Simulation summary

| crystal | space group | system | measured | method | average volume per atom [Å³/atom] |
|---|---|---|---|---|---|
| Ga$_{3}$AlPAs$_{3}$ | R3m, rhombohedral | under biaxial strain of +1% in the (0001) plane | - | PBEsol | 22.4 |
| Na$_{4}$OI$_{2}$ | I4/mmm, tetragonal | - | volume = 25.03 Å³/atom (diffraction) | PBEsol | 24.3 |
| TiVCd | I4mm, tetragonal | - | - | PBEsol | 16.3 |
| Ga5As3Sb2 | R3m | +1.2% biaxial strain in the (11-20) plane | - | r2SCAN | 25.7 |